Computed values

1. SrMn2As2 (P-3m1), +2% biaxial strain in the (0001) plane: r2SCAN (remark: not the ground state) DOS within ~0.2 eV of E_F 0.941 states/eV per atom, spin polarisation of the electronic states near the Fermi level -40.62 %, highest spin moment of any atom 3.876 Bohr magnetons; vs experiment: unstrained SrMn2As2 (trigonal CaAl2Si2-type, P-3m1): ordered moment 3.6 μB (for Mn, neutron diffraction)
2. ScGa2AlO6 (Cm, #8): PBEsol (remark: doubtful) direction-averaged hole mass m_h (harmonic mean) 2.622 m_e